DFT results

[DFT-PBEsol] ordered VTa₀.₅Nb₀.₅O₄ (Imm2, No. 44): formation energy = -2.66 eV atom⁻¹
[rVV10] zirconium nitride (ZrN) (P6₃/mmc, No. 194), (10-10) surface, 5.5 Å slab: E_vac − E_F = 3.86 eV [measured: ZrN (Fm-3m): work function = 3.9 eV]
[rev-vdW-DF2] rhombohedral GeSe (R3m), sheet, 2 layers (remark: doubtful): ionization potential (IP) = 5.73 eV [measured: GeSe (orthorhombic (GeS-type, Pnma)): ionisation energy = 5.47 eV (photoemission)]
[DFT-r2SCAN] intermetallic Fe₄Co (C2/m, No. 12) (remark: doubtful): average DOS within approximately ±0.2 eV of the Fermi level = 1.520 states/eV per atom
[MACE-MPA-0 (machine-learned potential)] W₂MoGeSi₅ (P1, No. 1), In_Ge defect, 1 out of 4: substitution energy = 2.00 eV
[PET-MAD-S 1.6 (machine-learned potential)] scandium indium aluminum nitride (ScInAlN₃) (P3m1, No. 156): lowest zone-center optical phonon frequency (negative if imaginary) = 144.4 cm⁻¹
[MACE-MPA-0 (machine-learned potential)] GeSiN₂O (100) surface (P2₁, No. 4), 19.2 Å slab: specific surface energy = 1.59 J/m^2
[DFT-r2SCAN] TaV₂ Laves phase (Fd-3m, No. 227), neutral Va_V defect, periodic cell with 24 atoms (remark: doubtful): average DOS within approximately ±0.4 eV of the Fermi level = 0.987 states/eV per atom
[DFT-PBE] tin sulfide (SnS₂) (Fd-3m, No. 227), (001) surface, 5.3 Å slab: average distance from each atom to its closest neighbor = 2.498 Å, distance between the top and bottom atomic planes of the slab = 3.008 Å, shortest interatomic distance = 2.484 Å
[DFT-PBE] intermetallic CePdBi (110) surface (F-43m, No. 216), 4.9 Å slab: specific surface energy = 0.82 J/m^2
[DFT-PBE] lead hafnium nitride (Pb₃Hf₃N₈) (Imm2, No. 44), S_N defect (site 4 of 4), 1 out of 16: substitution energy = -1.01 eV
[DFT (LDA)] w-BN (P6₃mc, No. 186), neutral v_B defect, periodic cell with 48 atoms: net μ_spin per cell = 3 μ_B, maximum local spin moment = 0.554 μ_B
[Stillinger-Weber (force field)] ordered Zn₀.₅Hg₀.₅S₀.₅Te₀.₃₇₅Se₀.₁₂₅ (P3m1, No. 156): elastic stiffness coefficient c44 = 22.55 GPa, highest zone-center phonon frequency of the computed cell = 402.6 cm⁻¹, enthalpy of mixing ΔH_mix from the P3m1 end members ZnHgSSe and ZnHgSTe = 0.669 meV/atom
[SevenNet-0 (machine-learned potential)] iron aluminum boride (FeAl₂B₆) (R-3m, No. 166): G_H = 63.52 GPa, modulus of elasticity (Hill average) = 173.9 GPa, elastic stiffness coefficient c11 = 476.5 GPa, elastic stiffness coefficient c12 = 258.4 GPa, elastic stiffness coefficient c13 = 80.80 GPa, elastic stiffness coefficient c33 = 312.3 GPa
[DFT-PBEsol] Hf2TiSnO8 (Immm): V/N = 11.8 Å³/atom
[DFT-PBE] zinc-blende GaAs (110) surface, 22.4 Å slab: CBM depth below vacuum = 4.31 eV [measured: electron affinity = 4.07 eV (single crystal, (110) face, photoelectric threshold minus gap)]
[DFT (LDA)] tantalum niobium vanadium nitride (TaNbVN₃) (P3m1, No. 156): average DOS within approximately ±0.4 eV of the Fermi level = 0.154 states/eV per atom
[r²SCAN+D3(BJ)] In₆TeSe₂S₃ (Cm, No. 8), 2D sheet, 1 monolayer (remark: doubtful): CBM depth below vacuum = 4.44 eV
[DFT-PBE] InSi2TaO8 (I-4m2), neutral O vacancy (2-fold site), 36-atom cell: largest host-atom relaxation distance = 0.194 Å
[MEAM (force field)] intermetallic Ti₂Pd₃ (Cmcm, No. 63): V/N = 15.3 Å³/atom [measured: volume = 15.33 Å³/atom (diffraction)]
[r²SCAN+rVV10] alpha-SnO, 2D sheet, 3-layer stack: ionization potential (IP) = 4.41 eV [measured: SnO (P4/nmm): ionisation energy = 4.65 eV (film, p-type, measured in air, photoelectron spectroscopy in air)]
[DFT-PBEsol] Cd3Hg2S3Se2 (R3m), (11-20) surface, 8.6 Å film (remark: doubtful: it includes the strain energy of another functional's geometry): specific surface energy = 0.29 J/m^2
[DFT-PBEsol] SrLi4CTe (R3m) (remark: doubtful: it includes the strain energy of another functional's geometry): formation energy = -0.19 eV atom⁻¹
[MACE-MPA-0 (machine-learned potential)] tantalum niobium oxide (TaNbO₅) (Cm, No. 8): V/N = 19.2 Å³/atom